Computed values

PtAu4 in I4/m, -0.75% biaxial strain in the (100) plane by DFT-PBEsol -> calculated VBM–CBM gap 0.00 eV
monoclinic Hg1 Mg1 Se2 in P2$_{1}$/m, no. 11 by DD-r²SCANH -> calculated VBM–CBM gap 1.55 eV
tetragonal Al1 Ge1 Ta4 in I422, no. 97 by DFT-HSE06 -> calculated VBM–CBM gap 0.00 eV
orthorhombic Al1 F5 Mn1 in Immm, no. 71 by DD-r²SCANH -> calculated VBM–CBM gap 9.62 eV
monoclinic As1 Be2 Na2 P1 in C2/m, no. 12 by SCAN -> calculated VBM–CBM gap 1.56 eV
tetragonal Be1 Mg3 N2 O1 in P4/mmm, no. 123 by MS1 -> calculated VBM–CBM gap 1.59 eV
orthorhombic Mo1 S1 Se1 in Pmn2$_{1}$, no. 31 by rVV10 -> calculated VBM–CBM gap 0.00 eV [experiment: Mo1 S1 Se1 (Janus 1H monolayer, P3m1): optical gap = 1.75 eV (monolayer, 77 K, photoluminescence)]
orthorhombic Cu1 Ir1 Nb1 Pt1 in Pmmm, no. 47 by HSE03 -> calculated VBM–CBM gap 0.00 eV